DFT results

ε-TaN (space group P-62m), pressurized to 9 GPa / LDA / cell volume per atom 10.7 Å3/atom [expt.: TaN (P-62m) at ambient pressure: volume = 11.34 Å³/atom (diffraction)]
Tl3TaO4 (space group I-43m) / MACE-MPA-0 (machine-learned potential) (remark: without LO-TO splitting) / top zone-centre optical mode 770 1/cm
AgCd (space group Pm-3m), uniaxially strained by +1.2% along [111] / MS2 / density of states within about 0.2 eV of the Fermi energy 0.251 states/eV per atom / mean carrier speed at the Fermi energy 15.33 10⁵ m/s
cubic Mg2Si, uniaxially strained by -3% along [001] / r²SCAN+rVV10 / cell volume per atom 20.6 Å3/atom [expt.: unstrained Mg2Si (Fm-3m): volume = 21.22 Å³/atom (diffraction)]
Nb3Ir (space group Pm-3n) / r²SCAN / cell volume per atom 17.1 Å3/atom [expt.: volume = 16.89 Å³/atom (diffraction)]
α-Pt2Si, under biaxial strain of -3% in the (001) plane / GGA-PBEsol / room-temperature resistivity 3.9 uOhm cm [expt.: Pt2Si (I4/mmm): resistivity = 35.2 μΩ cm (film, 295 K, four-point probe)]
HfSiC2 (space group P3m1), uniaxially strained by +1% along [1-100] / GGA-PBEsol / mean ε_trans -0.315 %
BaRh2 (space group Fd-3m) / GGA-PBEsol / density ρ 9.748 g/cm³ / ⟨dNN⟩ 2.902 Å / unit-cell edge length a 7.762 Å / mean distance between the rhodium site and the 6 closest atoms 2.744 Å [expt.: a = 7.852 Å (C15)]